Simulation summary

formula	symmetry	system	theory	remark	result	measured
hexagonal CuSe	-	at 2.5 gigapascals	GGA-PBEsol	-	lattice constant a 3.927 angstrom; unit-cell parameter c 16.97 angstrom; volumetric mass density 6.267 g/cc; mean nearest-neighbour (NN) spacing 2.325 angstrom	CuSe (hexagonal, P63/mmc) at ambient pressure: a = 3.94, c = 17.26 Å; CuSe (klockmannite, P63/mmc) at ambient pressure: density 6.122 g/cm³ (298 K, X-ray density)
tetragonal Pb2ZnH6	I4/mmm	-	rev-vdW-DF2	-	formation energy 0.4 eV per atom	-
tetragonal Si2GeSn	P-4m2	-1.5% equibiaxial strain in (001)	HSE06	-	calculated direct band gap 0.877 eV	-
hexagonal CsTiBr3	P6_3/mmc	+1% equibiaxial strain in (0001)	GGA-PBEsol	-	average volume per atom 30 Å3/atom	unstrained CsTiBr3 (P63/mmc): volume 32.27 Å³/atom (diffraction)
rhombohedral ScGeSbTe4	R3m	-	LDA	doubtful: it includes the strain energy of another functional's geometry	formation energy -0.5 eV per atom	-
β-BeO	-	-1% equibiaxial strain in (001)	r²SCAN	-	elastic strain energy 2.026 meV per atom; avg. in-plane stress (+ = tension) -4.505 GPa	-
orthorhombic ZrTiSi4	F222	under +3% shear between [100] and [010]	GGA-PBE	-	N(E) within ~0.2 eV of E_F 0.356 states/eV per atom; elastic strain energy 4.178 meV per atom; shearing stress 2.886 GPa	-
trigonal NbSSe	P-3m1	15% unlike-species pairs, P-3m1 ordering	GGA-PBE	doubtful: it includes the strain energy of another functional's geometry	formation energy -1.0 eV per atom	-
YScIn2N4	Fmmm	+3% uniaxial strain along [010]	vdW-DF	-	hole effective mass (harmonic mean over directions) 0.506 m_e; elastic strain energy 5.966 meV per atom; uniaxial normal stress (compression negative) 4.484 GPa	-
tetragonal HfTa2Nb2N5	I4/mmm	-	PET-OMAD-S (machine-learned potential)	-	wavenumber of the lowest-lying optical phonon at the Brillouin zone centre (negative if imaginary) 71.36 cm^-1	-
trigonal MgZnO2	P3m1	ε_[1-100] = -1.5%, uniaxial	GGA-PBE	-	wavenumber of the lowest-lying optical phonon at the Brillouin zone centre (negative if imaginary) 127.3 cm^-1; mean electronic dielectric constant ε_∞ 3.761	-
hexagonal Na3P	-	-	GGA-PBEsol	-	average volume per atom 23 Å3/atom	volume 23.32 Å³/atom (165 K, diffraction)
orthorhombic HfGe2SiO8	Pmmm	ε_[001] = +1.5%, uniaxial	GGA-PBEsol	-	calculated band-gap energy 1.5 eV	-
rhombohedral Ge3Si	R3m	-2% equibiaxial strain in (10-10)	Tersoff (force field)	without LO-TO splitting	highest Γ-point phonon frequency 450 cm^-1	-
Zr2CoNiIn	Cmmm	-	PET-OMat-S (machine-learned potential)	-	Voigt–Reuss–Hill shear modulus 54.44 GPa; modulus of elasticity (Hill average) 143.0 GPa	-
YScGaN3	P3m1	-	HSE06	-	calculated direct band gap 2.929 eV	-
CoTi	Pm-3m	-	AM05	doubtful	longitudinal wave velocity of the polycrystalline aggregate 6.095 km/s; transverse sound velocity v_t of the polycrystalline aggregate 2.573 km/s; θ_D from the mean sound velocity 371.9 K	Debye temperature 400 K (from elastic constants, quoted from Siethoff)
As2S3	-	sheet	r2SCAN+D3(BJ)	-	calculated direct band gap 2.509 eV	-
tetragonal Ga2AlAs3	I-4m2	ε_[110] = +3%, uniaxial	TPSS	-	average volume per atom 24 Å3/atom	-
cubic V3Si	-	+1.5% equibiaxial strain in (001)	GGA-PBEsol	-	volumetric mass density 5.886 g/cc; mean nearest-neighbour (NN) spacing 2.371 angstrom; shortest V nearest-neighbour distance 2.290 angstrom; maximum distance from V to its first-shell neighbors 2.889 angstrom; out-of-plane strain normal to (001) -1.537 %	unstrained V3Si (A15, Pm-3n): density 5.7 g/cm³
trigonal CdHgSTe	P3m1	-	GGA-PBEsol	-	lattice constant a 4.355 angstrom; unit-cell parameter c 7.166 angstrom; volumetric mass density 6.667 g/cc; mean nearest-neighbour (NN) spacing 2.614 angstrom	-
orthorhombic SiSe2	Ibam	+3% biaxial strain in the (100) plane, other dimensions held	PET-OMat-S+D3(BJ) (machine-learned potential)	-	wavenumber of the lowest-lying optical phonon at the Brillouin zone centre (negative if imaginary) 21.77 cm^-1	-
rhombohedral HfV2TiSi4	R3m	in the unit cell of HfTa2TiSi4	GGA-PBEsol	-	N(E) within ~0.2 eV of E_F 0.818 states/eV per atom	-
tetragonal AlVO4	I4_1/a	-	r²SCAN	-	hole effective mass (harmonic mean over directions) 1.540 m_e	-